When MoAu (Pm-3m) is calculated with WC, the electronic DOS in a window of about ±0.4 eV centered on the Fermi energy is 1.378 states/eV per atom.

When unstrained LuH2 (Fm-3m) is measured, the highest zone-centre phonon is 1200 cm⁻¹ (powder, Raman spectroscopy). We ran GGA-PBEsol on fluorite-type lutetium dihydride (No. 225) (+2.25% equibiaxial strain in (001)) (remark: without LO-TO splitting) and found that its highest Γ-point phonon frequency is 1179 1/cm.

We ran PBE0@PBE on Al<sub>2</sub>InN<sub>3</sub> (No. 164) and found that its theoretical smallest direct gap is 4.870 eV.

Measurements on LiI (Fm-3m) find a shear modulus of 10.89 GPa (rock salt, single crystal, 295 K, Hill average of single-crystal constants, ultrasonic pulse), a Young's modulus of 27.45 GPa (NaCl structure, polycrystal, 298 K, Voigt-Reuss-Hill average of single-crystal constants, from single-crystal elastic constants), a C11 of 28.5 GPa (300 K), a C12 of 14 GPa (300 K) and a C44 of 14.07 GPa (NaCl type, single crystal, 295 K). We ran LDA on rock-salt lithium iodide and found that its Hill shear modulus is 17.15 GPa, its Hill Young's modulus E<sub>H</sub> is 42.15 GPa, its elastic constant C<sub>11</sub> is 49.32 GPa, its elastic constant C<sub>12</sub> is 14.22 GPa, its elastic constant C<sub>44</sub> is 16.88 GPa and its highest zone-center phonon frequency of the computed cell is 187.6 1/cm.

When Ti (P63/mmc) is measured, the plasma energy is 2.52 eV (Drude fit by eye to infrared optical constants). When Ti (P6/mmm) is calculated with r²SCAN, the electronic DOS in a window of about ±0.2 eV centered on the Fermi energy is 0.808 states/eV per atom, the mean Fermi speed is 2.160 10⁵ m/s, the intraband plasma frequency ω<sub>p</sub> (isotropic average) is 2.754 eV, the in-plane Drude plasma frequency is 2.727 eV, the c-axis Drude plasma frequency is 2.808 eV and the direction-averaged ρλ is 19.21 10⁻¹⁶ Ω m².

Experiment gives BN (P63mc) a Debye temperature of 1460 K (w-BN (wurtzite)). When w-boron nitride is calculated with GGA-PBE, the Debye characteristic temperature from elastic data is 1892 K.

When ordered CdTe<sub>0.25</sub>S<sub>0.75</sub> (No. 215) is calculated with LDA, the energy relative to the composition-weighted average of CdTe and CdS in their F-43m forms is 30.48 meV atom⁻¹.

Experimentally, KI (Fm-3m) at ambient pressure has a volume of 44.09 Å³/atom (diffraction). When KI (potassium iodide) (No. 225) (under 2 GPa pressure) is calculated with GGA-PBEsol, the volume is 38.2 A^3/atom.

When D022 vanadium trialuminide is calculated with GGA-PBE, the volume is 14.7 A^3/atom.

As measured, SnO2 (P42/mnm) has an electron mass of 0.3 m_e (density-of-states). When rutile SnO2 (P42/mnm) is calculated with GGA-PBE, the electron band mass is 0.18 m₀.

We ran r²SCAN on Al2PSb (P-4m2) (+2% uniaxial strain along [100], other dimensions held) and found that its theoretical smallest direct gap is 0.861 eV.

As measured, unstrained MgO (magnesia, Fm-3m) has a band gap of 7.8 eV. We ran GGA-PBEsol on MgO (magnesium oxide) (+4.5% shear, axes [110] and [001]) and found that its theoretical energy band gap is 4.45 eV.